RuSi4P4 (P1): calculated and measured properties

### Band gap
| source | value | notes |
|---|---|---|
| HSE06 | 2.23 eV | calculated |
| r2SCAN+rVV10 | 1.65 eV | calculated |
| Hartree-Fock | 7.87 eV | calculated |
| GW (G0W0 from r2SCAN) | 1.96 eV | calculated |
| PBEsol | 1.34 eV | calculated |
| rSCAN | 1.66 eV | calculated |
| r2SCAN | 1.66 eV | calculated |
| PBEsol+DMFT | 1.50 eV | calculated |
| HSE06, with r2SCAN's spin-orbit correction | 2.21 eV | calculated |
| rev-vdW-DF2 | 1.42 eV | calculated |
| an optimally tuned hybrid with spin-orbit coupling | 1.84 eV | calculated |
| BLYP | 1.44 eV | calculated |
| SOGGA11 | 1.29 eV | calculated |
| evGW0 | 1.94 eV | calculated |
| experiment | 1.9 eV | optical gap, at an unstated temperature, by diffuse reflectance |